| formula | symmetry | lab value | method | remark | result |
|---|---|---|---|---|---|
| Fr2LiCeF6 | Fm-3m | - | r²SCAN+U | the magnetic order is undecided | maximum on-site magnetic moment 0.94 μ_B; magnetization 0.06 T; energy of the lowest non-ferromagnetic order relative to the ferromagnetic state 0.0 meV per magnetic atom |
| BaPd3Si2 | Imma | - | DFT-r2SCAN | - | mean atomic volume 18.4 Å³/atom |
| LuAu | Pnma | - | DFT-r2SCAN | - | enthalpy of formation -0.92 eV atom⁻¹ |
| NaCuF4 | P2_1 | - | r²SCAN+rVV10 | - | enthalpy of formation -2.19 eV atom⁻¹ |
| KFePdF6 | Imma | - | r²SCAN+U | - | mean atomic volume 16.1 Å³/atom |
| BaLu2HfO6 | P2_1 | - | DFT-HSE06 | - | enthalpy of formation -3.46 eV atom⁻¹ |
| BaZr2F10 | C2/m | - | PBE0 | - | net magnetic moment μ 0.00 μB per atom |
| Ti6IrSb | Pm-3 | - | DFT-PBE | - | enthalpy of formation -0.47 eV atom⁻¹ |
| Ti5Rh3 | Im-3m | - | DFT-PBE | - | volumetric mass density 7.49 g/cm^3; ΔE vs. competing phases 42 meV atom⁻¹; crystal binding energy relative to isolated atoms 6.06 eV atom⁻¹; total DOS at the Fermi energy 1.20 per eV per atom |
| Li2MoF5 | C2/m | - | r²SCAN+U | - | mean atomic volume 11.8 Å³/atom |
| Li6Rh2Sn | P6/mmm | - | DFT-r2SCAN | - | net magnetic moment μ 0.00 μB per atom |
| CdSeO3 | Pnma | CdSeO3 (phase not stated): formation enthalpy = -576.6 kJ/mol (298 K) | r²SCAN+rVV10 | - | enthalpy of formation -1.17 eV atom⁻¹ |
| Ag2WO4 | Fddd | Ag2WO4 (Fd-3m): band gap = 3.21 eV (powder, diffuse reflectance) | r²SCAN+rVV10 | - | computed minimum direct band gap 1.73 eV |
| ZrTi2Sn | P4_2/mmc | - | DFT-r2SCAN | - | B0 105 GPa |
| CsSnI2Br perovskite | P4/mmm | CsSnI2Br (alloy, Pm-3m): band gap = 1.37 eV (film, optical absorption onset); CsSnI2Br (phase not stated): optical gap = 1.37 eV (Tauc plot) | DFT-HSE06 | - | computed minimum direct band gap 0.47 eV; bandgap calculated with spin–orbit coupling (SOC) 0.13 eV |
| Al2W3O12 | R3 | - | DFT-r2SCAN | - | enthalpy of formation -2.56 eV atom⁻¹ |